Crystal  Space group  Case  Theory  Remark  Result  measured
ScSi2NbO8  I-4m2  -  PBE  -  ε_s 16.0  -
Sc2AlN3  C2/m  -  PET-OMat-S (machine-learned potential)  -  bulk modulus B 207 GPa  -
GdTiGe  I4/mmm  -  PET-OMat-S (machine-learned potential)  -  cell volume per atom 21.6 Å^3/atom  volume 21.43 Å³/atom (diffraction)
NbGe2  Fddd  -  PBE  -  density of states at the Fermi energy 0.433 states/eV per atom  -
Ni4MgGe  P-6m2  -  r²SCAN  -  D(E) averaged from about 0.2 eV below to about 0.2 eV above E_F 0.611 states/eV per atom  -
Ru4Ir  P-3m1  -  PBE  -  cell volume per atom 13.9 Å^3/atom  -
KSrCO3F  P-6m2  -  PBE  -  ε_s 12.1  -
Zr2NbO6  P-3m1  -  SevenNet-0 (machine-learned potential)  -  elastic stiffness coefficient c44 112.3 GPa  -
Ta2Nb2CN3  Cm  -  r²SCAN  -  cell volume per atom 10.9 Å^3/atom  -
eta-Fe5Si3  -  -  LDA  -  net magnetization 0.86 Bohr magnetons per atom  saturation moment per atom 0.606 μB (D8_8 (Mn5Si3 type), 0 K)
CsAu3SbCl  P3m1  -  PET-MAD-S 1.6+D3(BJ) (machine-learned potential)  doubtful: it relaxed to a cell whose proportions differ from the given one's by over 8%  cell volume per atom 30.1 Å^3/atom  -
TiC2O6  C222  -  PBE  -  formation energy -1.53 eV per atom  -
FeCo2Ni  P4/mmm  -  EAM (force field)  -  bulk modulus B 161 GPa  -
InGaO3  R3c  uniaxially strained by +4.5% along [0001]  MACE-MPA-0 (machine-learned potential)  -  cell volume per atom 11.7 Å^3/atom  unstrained InGaO3 (P63/mmc): volume 11.42 Å³/atom (diffraction)
orthorhombic NaTaO3  Pnma  -  PBE  -  lowest zone-center optical phonon frequency (negative if imaginary) 53.92 cm^-1; mean electronic dielectric constant ε_∞ 5.283; n_∞ (orientational average) 2.299  -
Au2Cu2In3Sn  Pmm2  -  PBE  -  cell volume per atom 20.4 Å^3/atom  -
InAlNSb  Cm  -  PET-MAD-S 1.6 (machine-learned potential)  -  formation energy -0.26 eV per atom  -
ordered Sc0.25In0.5Al0.25N  P4mm  -  PBE  without LO-TO splitting  highest optical phonon frequency at Γ 724 cm^-1  -
TaBiP2O10  Pm  -  PBE  -  calculated VBM–CBM gap 0.00 eV  -
NiPb2  Pnnm  -  PBE  without LO-TO splitting  highest optical phonon frequency at Γ 187 cm^-1  -
ordered In0.25Ga0.5Al0.25As  Pm  uniaxially strained by +2.4% along [010]  GW (G₀W₀@PBE)  -  calculated lowest direct bandgap 1.117 eV  -
WMo2N3  P-3m1  uniaxially strained by -2% along [1-100]  PBEsol  -  mean lateral strain ε_lat 0.497 %  -
MoSSe  P63mc  uniaxially strained by -0.8% along [1-100]  TASK  doubtful  effective mass of electrons 0.56 mₑ  -
SnC  P63mc  -  HSE06@PBE  -  calculated lowest direct bandgap 1.429 eV  -
CdZnTe2  P3m1  -0.8% uniaxial strain along [1-100]  PBEsol  -  lattice parameter a 4.399 angstrom; lattice parameter c 7.335 angstrom; calculated density 5.815 g cm⁻³; average nearest-neighbor distance 2.676 angstrom; minimum first-shell distance around Cd 2.770 angstrom; distance from cadmium to the furthest atom in its first coordination sphere 2.799 angstrom  -
CaInAs  P3m1  -  SevenNet-0+D3(BJ) (machine-learned potential)  -  Voigt–Reuss–Hill shear modulus 18.19 GPa; Hill-averaged Young's modulus 48.56 GPa; elastic stiffness coefficient c11 74.38 GPa; elastic stiffness coefficient c12 40.04 GPa; elastic stiffness coefficient c13 36.21 GPa; elastic stiffness coefficient c33 68.68 GPa  -
Sc4In2GaAlN8  Cm  -  PBEsol  -  lattice parameter a 20.42 angstrom; cell parameter along the b axis 3.154 angstrom; lattice parameter c 5.475 angstrom; calculated density 5.845 g cm⁻³; average nearest-neighbor distance 2.177 angstrom; conventional unit-cell parameter β 94.91 °  -
Ge2C3  R3m  (0001) in-plane biaxial strain of -1%  rVV10  -  cell volume per atom 11.5 Å^3/atom  -
MoCl3  -  freestanding sheet, in-plane strain: +2.4%, biaxial  PBE  -  net magnetization 0.00 Bohr magnetons per atom  -
PbZnSSe  R3m  -  PBEsol  -  calculated VBM–CBM gap 0.77 eV  -
CuCrS2  R3m  +2% biaxial strain in the (0001) plane  PBEsol  doubtful: the gap is so narrow that the bands may be crossed or inverted  calculated VBM–CBM gap 0.09 eV  CuCrS2 (R3m): band gap 0.83 eV (nanostructure, UV-vis-NIR absorption)
rutile-type ZrO2  P42/mnm  -  HSE06@PBE  -  calculated VBM–CBM gap 5.68 eV  ZrO2 (phase not stated): band gap 5.6 eV (nominal reported gap)